[r²SCAN] WTcIr₂ (Cmcm, no. 63): V/N = 14 Å³ per atom
[r²SCAN] LiUTiS₄ (Imma, no. 74): V/N = 22 Å³ per atom
[r²SCAN] BaMg9Al3 (C2/m): V/N = 23 Å³ per atom
[r2SCAN+rVV10] K₂HgSnSb₂ (P3m1, no. 156): V/N = 35 Å³ per atom
[r²SCAN] ScAu3Zn2 (P-3m1): V/N = 17 Å³ per atom
[r²SCAN] TaV₄Al₃ (Pmmm, no. 47): V/N = 15 Å³ per atom
[r2SCAN+rVV10] TlYIn₂Cl₆ (P2₁/c, no. 14): V/N = 30 Å³ per atom
[r²SCAN] SrCuGe₃ (I4mm, no. 107): V/N = 20 Å³ per atom
[r2SCAN+rVV10] C32H28N4NiO8 (P-1): V/N = 10 Å³ per atom; vs experiment: volume 10.26 Å³/atom (296 K, diffraction)
[r²SCAN] KCuScS₃ (P2₁/m, no. 11): V/N = 23 Å³ per atom
[r²SCAN] Ti₆Si₂B (P6̄2m, no. 189): V/N = 15 Å³ per atom; vs experiment: volume 14.86 Å³/atom (diffraction)
[r²SCAN] Sc3FeGa3Ge2 (P-62m): V/N = 17 Å³ per atom
[r²SCAN] Ta₆RhIr (Pm3̄, no. 200): V/N = 17 Å³ per atom
[r²SCAN] Sr₂GaSi₃ (Fmmm, no. 69): V/N = 23 Å³ per atom
[r²SCAN] MnPt₂Al₄ (R3̄m, no. 166): V/N = 15 Å³ per atom
[r2SCAN+U] LiCdPuO5 (C2/c): V/N = 14 Å³ per atom
[r2SCAN+rVV10] MnSn₂Te₃ (Pnma, no. 62): V/N = 32 Å³ per atom
[r²SCAN] YRh₂Ga₅ (Immm, no. 71): V/N = 17 Å³ per atom
[r2SCAN+U] Rb₄U₃PuO₁₂ (C2/m, no. 12): V/N = 16 Å³ per atom
[r²SCAN] Ca8Rh2Au (Cm): V/N = 30 Å³ per atom
[r2SCAN+rVV10] KCeNpS₄ (Imma, no. 74): V/N = 31 Å³ per atom
[r²SCAN] LaSe₂F (P1̄, no. 2): V/N = 24 Å³ per atom
[r²SCAN] La4O4(PO4)Cl (Pmn21): V/N = 16 Å³ per atom; vs experiment: La4O4(PO4)Cl (P21/c): volume 16.68 Å³/atom (293 K, diffraction)
[r2SCAN+rVV10] UTe₂Br (C2/m, no. 12): V/N = 33 Å³ per atom